Computed values

When monoclinic Cs$_3$Rb$_3$H$_3$Br$_2$Cl [Cm] is calculated with HSE (remark: doubtful: it includes the strain energy of another functional's geometry), the mixing energy relative to CsRbHCl and CsRbHBr in the R3m structure is 1.274 meV atom⁻¹.

When rhombohedral CdSc$_2$O [R3m] is calculated with MACE-MPA-0 (machine-learned potential), the bulk modulus B$_0$ is 111 GPa.

When SiSH2 [Cm] is calculated with rev-vdW-DF2, the wavenumber of the lowest-lying optical phonon at the Brillouin zone centre (negative if imaginary) is 73.54 1/cm.

We ran HSE on orthorhombic Ca$_4$SeSF$_4$ [Cmmm] and found that its highest zone-center phonon frequency of the computed cell is 404.3 1/cm and its mixing energy relative to Ca$_2$SeF$_2$ and Ca$_2$SF$_2$ in the I4/mmm structure is 3.257 meV atom⁻¹.

When monoclinic Zn$_4$Hg$_2$Se$_4$TeS [Cm] is calculated with optB88-vdW, the volume per atom is 26.4 A^3/atom.

When Rb2PbF2Cl2 [I4/mmm] is calculated with r²SCAN, the calculated direct band gap is 3.825 eV.

We ran SevenNet-0 (machine-learned potential) on rhombohedral LaY$_3$O$_6$ [R3] and found that its enthalpy of formation is -3.51 eV atom⁻¹.

We ran GGA-PBEsol on tetragonal InAlAsSb [P$\bar{4}$m2] and found that its enthalpy of formation is -0.17 eV atom⁻¹.

When cubic barium hexafluorosilicate [Fm$\bar{3}$m] (+4.5% biaxial strain parallel to (001)) is calculated with GGA-PBEsol (remark: doubtful: two programs disagree under PBEsol), the ΔE vs. the undeformed cell is 25.16 meV atom⁻¹.

We ran LDA+U on CaMo2O4 [I41/amd] and found that its highest spin moment of any atom is 2.407 μB.

When tetragonal BaNiPF [P4/nmm] (-1.6% biaxial strain parallel to (001)) is calculated with PBEsol+DMFT, the largest long-lived d-shell local moment in the paramagnetic state is 0.043 μB, the highest instantaneous on-site magnetic moment of the d electrons is 0.918 μB and the quasiparticle mass enhancement is 1.115.

When hexagonal HfAuZn$_4$ [P6/mmm] is calculated with SevenNet-0 (machine-learned potential), the volume per atom is 16.3 A^3/atom.

We ran r2SCANh on rhombohedral Ge$_7$S$_2$SeTe$_4$ [R3m] and found that its calculated E$_{gap}$ is 0.52 eV.

We ran vdW-DF-C09 on B1 aluminum nitride (-0.5% biaxial strain parallel to (111)) and found that its volume per atom is 8.4 A^3/atom. Measurements on unstrained AlN (P63mc) find a volume of 10.43 Å³/atom (diffraction).

We ran MVS on tetragonal Ti$_2$CoAl$_3$ [P4/mmm] and found that its electronic DOS in a window of about ±0.2 eV centered on the Fermi energy is 0.776 states/eV per atom.

When tetragonal RbLiMgS$_2$ [I$\bar{4}$m2] is calculated with HSE, the calculated E$_{gap}$ is 4.27 eV.

We ran LDA on LiMoOsAl [F-43m] (+2.4% biaxial strain in the (001) plane) and found that its volume per atom is 13.7 A^3/atom.

When orthorhombic B$_2$PAs [Pmc2$_1$] (+2.4% biaxial strain parallel to (001)) is calculated with r2SCAN-L, the volume per atom is 13.3 A^3/atom.

When hexagonal SrCu$_2$ [P6/mmm] is calculated with SevenNet-0 (machine-learned potential), the enthalpy of formation is -0.09 eV atom⁻¹.

When 3R-tungsten disulfide (+2.25% [11$\bar{2}$0]/[0001] shear strain) is calculated with rVV10, the wavenumber of the lowest-lying optical phonon at the Brillouin zone centre (negative if imaginary) is 279.6 1/cm.

When rhombohedral In$_4$AlAs$_4$Sb [R3m] is calculated with GGA-PBEsol (remark: without LO-TO splitting), the top zone-centre optical mode is 347 1/cm.

When rhombohedral Sr$_3$Bi$_2$S$_4$Te$_2$ [R$\bar{3}$m] is calculated with HSE06+D3(BJ), the calculated E$_{gap}$ is 1.35 eV.

We ran TM on tetragonal AgInSn$_2$ [P4/mmm] and found that its volume per atom is 23.2 A^3/atom.

When hexagonal Sr$_3$Ca$_3$As$_4$P$_2$ [P$\bar{6}$2m] is calculated with TM (remark: doubtful: the gap is so narrow that the bands may be inverted), the hole eff. mass (directional harmonic avg.) is 0.525 m_e.

We ran r2SCAN+D3(BJ)-ATM on post-perovskite calcium stannate (-2% uniaxial deformation along [100]) and found that its wavenumber of the lowest-lying optical phonon at the Brillouin zone centre (negative if imaginary) is 92.27 1/cm, its mean electronic dielectric constant ε$_∞$ is 3.878 and its zero-frequency electronic refractive index (directional average) is 1.969.

We ran GGA-PBEsol on orthorhombic LaBr$_2$Cl [Cmcm] and found that its mean electronic dielectric constant ε$_∞$ is 4.020 and its zero-frequency electronic refractive index (directional average) is 2.005.

We ran PET-MAD-S 1.6 (machine-learned potential) on monoclinic Li$_2$Ba$_2$ZrS$_5$ [C2/m] (-0.5% biaxial strain parallel to (001)) and found that its ΔE vs. the undeformed cell is 0.420 meV atom⁻¹ and its mean biaxial stress (tension positive) is -0.546 GPa.

When tetragonal LiBSe$_2$ [I$\bar{4}$2d] is calculated with HSE, the calculated E$_{gap}$ is 2.81 eV.

We ran WC on SrPbSO6 [P312] (on the lattice of CaPbSO6) and found that its wavenumber of the lowest-lying optical phonon at the Brillouin zone centre (negative if imaginary) is -63.21 1/cm.

We ran r²SCAN on cubic Hf$_2$MnRu [Fm$\bar{3}$m] (lattice parameters set to Ta$_2$MnRu values) (remark: doubtful) and found that its DOS spin polarization near E$_F$ is -45.18 %.

When Nb3Mo5 [P-4m2] is calculated with PET-OMAD-S (machine-learned potential) (remark: without LO-TO splitting), the top zone-centre optical mode is 255 1/cm.

When Ti6Mn3TlCd2 [Cmmm] is calculated with GGA-PBEsol, the volume per atom is 15.6 A^3/atom.